DFT results

crystal & symmetry & case & theory & remark & result & measured \\
\hline
Al$_{12}$Pt$_{3}$Co & P4/mmm, tetragonal & - & PBEsol+DMFT & - & largest lasting moment of a d shell in the paramagnet 0.175 μB; largest instantaneous moment of a d shell 1.376 μB; mass enhancement of the quasiparticles 1.070 & - \\
Ga$_{2}$Ba$_{3}$Ge$_{2}$ & Immm, orthorhombic & - & DFT (LDA) & - & energy of formation -0.6 eV/atom & - \\
Ga6P4SbAs & C222 & - & PBEsol+D3(BJ) & - & mean electron mass 0.09 m_e & - \\
Sb$_{4}$MnSe$_{8}$ & R$\bar{3}$m, rhombohedral & (0001)-plane biaxial strain: +2.4%, cell clamped out of plane & DFT-PBEsol & - & net moment 0.3 μB/atom & - \\
Sn$_{2}$Rb$_{2}$O$_{3}$ & R$\bar{3}$m, rhombohedral & +3.6% [1$\bar{1}$00]/[0001] shear strain & DFT-PBEsol & without LO-TO splitting & top optical phonon 674 cm-1 & - \\
TaN & P-62m & +3% uniaxial strain along [1-100] & DFT-PBEsol & doubtful: the average over energy may be far from the value at the Fermi level itself, and can even change the other way & density of states within about 0.2 eV of the Fermi level 0.107 states/eV per atom & - \\
Hg$_{3}$Cd$_{3}$S$_{4}$Te$_{2}$ & P3m1, trigonal & - & Stillinger-Weber (force field) & - & bulk modulus 54 GPa & - \\
Al$_{2}$CuNi$_{3}$ & P3m1, trigonal & under biaxial strain of -1.2% in the (11$\bar{2}$0) plane & HISS & - & density of states within about 0.2 eV of the Fermi level 0.343 states/eV per atom; energy relative to the unstrained cell 2.832 meV/atom; mean in-plane stress, positive in tension -3.207 GPa & - \\
Pt$_{3}$CoSr$_{2}$Si$_{4}$ & P$\bar{4}$m2, tetragonal & - & DFT (r2SCAN) & - & density of states within about 0.2 eV of the Fermi level 0.418 states/eV per atom; spin polarisation near the Fermi level 0.57 %; shear modulus (Hill average) 50.76 GPa; Young's modulus (Hill average) 132.8 GPa; elastic constant C11 181.6 GPa; elastic constant C12 68.01 GPa & - \\
Pd$_{3}$Sc$_{2}$Y & P4/mmm, tetragonal & under biaxial strain of +1.6% in the (001) plane & PET-MAD-S 1.6 (machine-learned potential) & - & energy relative to the unstrained cell 4.382 meV/atom; mean in-plane stress, positive in tension 2.289 GPa & - \\
Zr$_{7}$Sc & Immm, orthorhombic & - & MACE-MPA-0 (machine-learned potential) & - & shear modulus (Hill average) 35.58 GPa; Young's modulus (Hill average) 93.12 GPa; Poisson's ratio (Hill average) 0.309; longitudinal speed of sound in a polycrystal 4.606 km/s; transverse speed of sound in a polycrystal 2.424 km/s; elastic Debye temperature 282.0 K & - \\
InGa3Se4 & R3m & - & HSE06+D3 & - & theoretical smallest direct gap 1.487 eV & - \\
GaNiGe$_{2}$O$_{6}$ & R3, rhombohedral & - & CHGNet 0.3.0 (machine-learned potential) & - & shear modulus (Hill average) 47.92 GPa; Young's modulus (Hill average) 129.9 GPa; elastic constant C11 273.4 GPa; elastic constant C12 156.7 GPa; elastic constant C13 96.91 GPa; elastic constant C33 170.2 GPa & - \\
hexagonal diamond Si & P6$_{3}$/mmc, hexagonal & +1.5% [11$\bar{2}$0]/[0001] shear strain & DFT (LDA) & doubtful: the gap is so narrow that the bands may be inverted & mean electron mass 0.27 m_e & unstrained Si (Fd-3m): electron mass = 0.191 mₑ (the transverse mass) \\
C4H5N3Se & P-1 & at 1.5 GPa & HSE06+D3 & doubtful: the cell isn't fully relaxed & volume 10 Å³/atom & - \\
AuIn$_{3}$Ag$_{12}$ & Fmm2, orthorhombic & - & DFT-PBEsol & doubtful: the average over energy may be far from the value at the Fermi level itself, and can even change the other way & density of states within about 0.4 eV of the Fermi level 0.285 states/eV per atom & - \\
InGa4P3Sb2 & Imm2 & - & hybrid DFT (HSE06) & - & theoretical smallest direct gap 0.762 eV & - \\
Y$_{2}$Bi$_{2}$Te$_{3}$S$_{3}$ & Pm, monoclinic & - & rVV10 & - & mean electron mass 0.37 m_e & - \\
C$_{18}$H$_{12}$N$_{2}$Se$_{2}$ & P$\bar{1}$, triclinic & - & r2SCAN+D3(BJ) & doubtful: it relaxed to a cell whose proportions differ from the given one's by over 8% & volume 11 Å³/atom & - \\
SrNiPdGeSi & Pma2 & - & hybrid DFT (HSE06) & - & volume 18 Å³/atom & - \\
ScSrO$_{3}$ & Pm$\bar{3}$m, cubic & - & r2SCAN+SOC & - & density of states within about 0.2 eV of the Fermi level 0.938 states/eV per atom & - \\
SrMnIrAs2 & F222 & -1.6% uniaxial strain along [001] & PBEsol+DMFT & - & largest lasting moment of a d shell in the paramagnet 2.379 μB; largest instantaneous moment of a d shell 2.877 μB & - \\
Ag$_{3}$Co$_{3}$W$_{2}$ & Amm2, orthorhombic & +0.75% [100]/[001] shear strain & DFT (LDA) & - & density of states within about 0.2 eV of the Fermi level 1.026 states/eV per atom & - \\
Co$_{2}$Mo & I4$_{1}$/amd, tetragonal & - & SOGGA & doubtful: it includes the strain energy of another functional's geometry & energy of formation 0.0 eV/atom & - \\